PET-OMAD-S (machine-learned potential) predicts that HfSi7C8 [P3m1] has a V/N of 11.0 Å3/atom. GGA-PBEsol predicts that Sr<sub>4</sub>As<sub>2</sub>O [I4/mmm, No. 139] ([110] axis strained uniaxially by +3%) has a lowest zone-centre optic mode frequency (negative when imaginary) of 41.45 cm^-1. GGA-PBEsol gives YScAlN3 [Imm2] a V/N of 11.4 Å3/atom. GGA-PBE gives VHfCN [P4/mmm] (on the lattice of TiHfCN) a density of states N(E) averaged over approximately E<sub>F</sub> ± 0.2 eV of 0.707 states/eV per atom, a mean Fermi velocity ⟨v<sub>F</sub>⟩ of 3.892 10⁵ m/s and a near-E<sub>F</sub> spin polarization of 19.13 %. r²SCAN predicts that YHg [Pm-3m] (-1% biaxial strain in the (001) plane) has a ρ of 9.519 g cm⁻³, a mean nearest-neighbour distance of 3.201 Å, a shortest Y–X distance (X in the first shell) of 3.201 Å, a first-shell Y bond distance (max.) of 3.201 Å and a (001) out-of-plane strain of 1.198 %. optB88-vdW predicts that NbPI [P-6m2, No. 187] has a density of states N(E) averaged over approximately E<sub>F</sub> ± 0.2 eV of 0.979 states/eV per atom. PET-OMAD-S (machine-learned potential) gives Sc<sub>3</sub>Si<sub>2</sub>Cl [P-3m1, No. 164] (remark: without LO-TO splitting) a maximum zone-center phonon frequency (no LO-TO splitting) of 360 cm^-1. GGA-PBE predicts that TiGeO<sub>4</sub> [Cmmm, No. 65] (biaxially strained by +1.6% in the (001) plane, cell otherwise fixed) (remark: without LO-TO splitting) has a maximum zone-center phonon frequency (no LO-TO splitting) of 736 cm^-1. GGA-PBEsol gives ordered Sn<sub>0.5</sub>Si<sub>0.5</sub>O<sub>2</sub> [C2, No. 5] (remark: doubtful) a hole effective mass (harmonic mean over directions) of 6.668 m_0. PBE+D3(BJ) gives W4SSe7 [P3m1] a heat of formation of -0.60 eV atom⁻¹. GGA-PBEsol gives LiMgH<sub>2</sub> [P4/mmm, No. 123] a lowest zone-centre optic mode frequency (negative when imaginary) of -399.3 cm^-1. MACE-MPA-0+D3(BJ) (machine-learned potential) predicts that CsSb2Se4 [P-1] (+3% biaxial strain in the (001) plane) has a strain energy per atom of 4.889 meV per atom and an average in-plane stress (σ<sub>xx</sub> + σ<sub>yy</sub>)/2 (tensile > 0) of 0.788 GPa. r²SCAN gives TiNb<sub>3</sub>Cu<sub>6</sub>Al<sub>2</sub> [P-3m1, No. 164] (keeping the TiNb<sub>3</sub>Ru<sub>6</sub>Al<sub>2</sub> lattice) a mean nearest-neighbour distance of 2.657 Å and an average Cu-site bond length (8 nearest neighbors) of 2.676 Å. PET-OMat-S (machine-learned potential) predicts that CoRhAl<sub>2</sub> [P4/mmm, No. 123] has an isotropic shear modulus μ (Hill approximation) of 86.72 GPa, a Hill Young's modulus E<sub>H</sub> of 224.0 GPa, an elastic tensor component C<sub>11</sub> of 315.2 GPa, an elastic tensor component C<sub>12</sub> of 77.01 GPa, an elastic tensor component C<sub>13</sub> of 144.8 GPa and an elastic tensor component C<sub>33</sub> of 250.4 GPa. r²SCAN gives NaVO<sub>2</sub> [C2/m, No. 12] a density of states N(E) averaged over approximately E<sub>F</sub> ± 0.4 eV of 0.399 states/eV per atom and a highest spin moment of any atom of 1.722 Bohr magnetons. In experiments on it, the ordered moment is 0.98 μB (powder, for V). GFN1-xTB (tight binding) gives Si<sub>7</sub>C [P-43m, No. 215] a polycrystalline Poisson's ratio ν (Hill average) of 0.288, an empirical Vickers hardness estimate of 7.889 GPa, a longitudinal wave velocity of the polycrystalline aggregate of 8.750 km/s, a polycrystalline transverse sound velocity of 4.775 km/s and a Debye temperature (elastic) of 595.2 K. GGA-PBEsol gives NaLuO<sub>2</sub> [R-3m, No. 166] a hole effective mass (harmonic mean over directions) of 0.936 m_0. r²SCAN predicts that La<sub>2</sub>ScAlO<sub>6</sub> [P4/mmm, No. 123] (8 GPa) has an a-axis lattice constant of 3.897 Å, a c lattice constant of 7.665 Å, a ρ of 6.358 g cm⁻³, a mean nearest-neighbour distance of 2.050 Å, a shortest Sc–X distance (X in the first shell) of 1.949 Å and a first-shell Sc bond distance (max.) of 2.039 Å. r²SCAN predicts that ordered Ge<sub>0.4375</sub>Si<sub>0.5625</sub> [P3m1, No. 156] has an a-axis lattice constant of 3.897 Å, a c lattice constant of 25.78 Å, a ρ of 3.727 g cm⁻³ and a mean nearest-neighbour distance of 2.390 Å. GLLB-SC gives PbGeSSe [Pm] a theoretical minimum vertical band gap of 1.305 eV. vdW-DF-C09 predicts that InOF [Fddd] (+6.75% shear strain between [100] and [010]) has a theoretical minimum vertical band gap of 1.100 eV. LAK predicts that La<sub>3</sub>Ti<sub>2</sub>N<sub>3</sub>O<sub>4</sub> [I-4m2, No. 119] (remark: doubtful: it includes the strain energy of another functional's geometry) has a heat of formation of -2.81 eV atom⁻¹. GGA-PBEsol gives Co<sub>3</sub>Pd [P4/mmm, No. 123] a V/N of 11.5 Å3/atom. GGA-PBEsol predicts that Ta<sub>3</sub>WMo<sub>4</sub>N<sub>4</sub> [P4mm, No. 99] has a heat of formation of -0.74 eV atom⁻¹.